DFT results

At the HSE06 hybrid DFT level, Ge₂C in I4̄m2 shows a V/N of 15.0 Å³ per atom.
At the Stillinger-Weber (force field) level, Cd₃Zn₂S₂Te₃ in Imm2 shows a V/N of 27.8 Å³ per atom.
According to r2SCAN meta-GGA, AuIr₂La₂ in Immm has a V/N of 22.6 Å³ per atom.
According to DFT (PBEsol), Sr₄GeTe₅ in I4/mmm has a V/N of 34.2 Å³ per atom.
At the DFT (PBEsol) level, anatase-type TaNO shows a V/N of 13.0 Å³ per atom. Measurements on TaNO (P21/c) find a volume of 10.66 Å³/atom (diffraction).
According to PET-MAD-S 1.6+D3(BJ) (machine-learned potential), LaFClI in R3m (-0.75% biaxial strain in the (0001) plane) has a V/N of 27.2 Å³ per atom.
At the DFT (PBEsol) level, Mg₆CaBa₂Sb₆ in P3̄1m shows a V/N of 30.5 Å³ per atom.
According to MACE-MPA-0+D3(BJ) (machine-learned potential), half-Heusler SnPdHf in F4̄3m (under 1.5 GPa pressure) has a V/N of 20.7 Å³ per atom. As measured, SnPdHf (F-43m) at ambient pressure has a volume of 20.83 Å³/atom (diffraction).
At the DFT (PBEsol) level, NiIn2 in Fm-3m shows a V/N of 19.2 Å³ per atom.
According to PET-OMAD-S (machine-learned potential), A15 V₃Ge (uniaxially strained by -1.5% along [001]) has a V/N of 12.9 Å³ per atom. Experiment gives unstrained V3Ge (Pm-3n) a volume of 13.48 Å³/atom (diffraction).
At the DFT (PBEsol) level, Ra₂NaO₆Br in Fm3̄m (-0.5% (001) biaxial strain) shows a V/N of 14.2 Å³ per atom.
According to DFT (PBEsol), AlSc₂C MAX phase has a V/N of 17.2 Å³ per atom.
At the rVV10+U level, ordered Cd₀.₅Zn₀.₅S in P4̄m2 (under 0.5 GPa pressure) shows a V/N of 22.7 Å³ per atom.
According to BEEF-vdW, WNbS₄ in P2/m has a V/N of 20.2 Å³ per atom.
At the r2SCAN+SOC level, ordered WSi₀.₇₅Ge₁.₂₅ in Imm2 shows a V/N of 14.4 Å³ per atom.
According to MACE-MPA-0 (machine-learned potential), CeCuOSe in P4/nmm has a V/N of 17.5 Å³ per atom.
At the r2SCAN+rVV10+SOC level, Sn2P2Te5 in P-3m1 shows a V/N of 28.3 Å³ per atom.
At the HSE03 level, ZnMnLa₆N₂ in I4/mmm (remark: doubtful) shows a V/N of 25.5 Å³ per atom.
At the r2SCAN+rVV10 level, TiNiGa in I4mm shows a V/N of 13.4 Å³ per atom. In experiments on TiNiGa (P-62m), the volume is 14.08 Å³/atom (diffraction).
At the DFT (PBEsol) level, AgYSr₂Se₄ in P2/m shows a V/N of 26.2 Å³ per atom.
At the DFT-LDA level, In2GaAlP2As2 in Cm shows a V/N of 23.6 Å³ per atom.
According to r2SCAN+rVV10, BiAl₂Sc₂Sb in I4mm has a V/N of 22.1 Å³ per atom.
At the BEEF-vdW level, A-type Y₂O₃ in P3̄m1 (uniaxially strained by +0.75% along [11̄00]) shows a V/N of 13.9 Å³ per atom. Experiment gives unstrained Y2O3 (Ia-3) a volume of 14.81 Å³/atom (diffraction).
At the DFT (PBEsol) level, TlK₂RbBr₄ in P2/m (+1.2% (001) biaxial strain) shows a V/N of 36.7 Å³ per atom.
According to DFT (PBEsol), Zr₄Si₂CN in P3̄m1 (-2.25% (0001) biaxial strain) has a V/N of 15.0 Å³ per atom.
According to MS1, Au₃V in Pm3̄m has a V/N of 16.8 Å³ per atom.
According to r2SCAN+D3(BJ), ZnAlCl4 in P-1 has a V/N of 26.0 Å³ per atom.
At the PBEsol+D3(BJ) level, SiP in R-3m shows a V/N of 18.7 Å³ per atom. Measurements on SiP (Cmc21) find a volume of 20.64 Å³/atom (293 K, diffraction).
At the AM05 level, ordered Mg₀.₂₅Zn₀.₇₅O in P4̄3m (under 8 GPa pressure) shows a V/N of 11.3 Å³ per atom.
According to r2SCAN meta-GGA, Zn₂Li₂AsP in Cm (uniaxially strained by +1.2% along [100]) has a V/N of 15.9 Å³ per atom.
According to DFT (PBEsol), ordered ZnS₀.₅Te₀.₅ in P3m1 (-1.2% (112̄0) biaxial strain) has a V/N of 23.1 Å³ per atom.
According to PET-MAD-S 1.6 (machine-learned potential), LiAlTe2 in P-3m1 has a V/N of 24.4 Å³ per atom.